With PET-OMAD-S (machine-learned potential), we obtain for tetragonal HgBiAlTe₄ [I-4, no. 82] a cell volume per atom of 33.9 Å³/atom.

Experimentally, BN (F-43m) has a volume of 5.91 Å³/atom (diffraction). With rVV10, we obtain for rhombohedral boron nitride a cell volume per atom of 9.1 Å³/atom.

Calculations on monoclinic Pb₈S₃Se₅ [C2/m, no. 12] with PET-MAD-S 1.6 (machine-learned potential) yield a cell volume per atom of 28.5 Å³/atom.

Calculations on hexagonal NaLiTe₂ [P6₃/mmc, no. 194] with GGA-PBEsol yield a cell volume per atom of 27.4 Å³/atom.

Calculations on monoclinic Ge₃SiO₈ [C2/m, no. 12] with PET-OMat-S+D3(BJ) (machine-learned potential) yield a cell volume per atom of 9.1 Å³/atom.

With PET-OMat-S (machine-learned potential), we obtain for monoclinic PdNi₃Si₄ [Pm, no. 6] (under uniaxial strain of +1% in the [001] direction) a cell volume per atom of 12.9 Å³/atom.

With PET-OMAD-S (machine-learned potential), we obtain for orthorhombic NbTa₅ [Cmmm, no. 65] a cell volume per atom of 17.7 Å³/atom.

As measured, unstrained Sr2FeTaO6 (P21/c) has a volume of 12.57 Å³/atom (diffraction). Calculations on tetragonal Sr₂FeTaO₆ [P4/mmm, no. 123] (under uniaxial strain of +0.8% in the [100] direction) with SevenNet-0 (machine-learned potential) yield a cell volume per atom of 13.1 Å³/atom.

Calculations on CoNi4Si10 [I4/m] (at 2.5 GPa) with r²SCAN yield a cell volume per atom of 12.6 Å³/atom.

Calculations on 1T-hafnium(IV) selenide [P-3m1, no. 164] (P = 4 GPa) with PBE+D3(BJ) yield a cell volume per atom of 22.2 Å³/atom.

Calculations on tetragonal HfZr₄N₅ [I4/m, no. 87] (under uniaxial strain of -1.5% in the [001] direction) with GGA-PBEsol yield a cell volume per atom of 11.6 Å³/atom.

Calculations on cubic Cs₂TlBiBr₆ [Fm-3m, no. 225] with SevenNet-l3i5 (machine-learned potential) yield a cell volume per atom of 44.3 Å³/atom.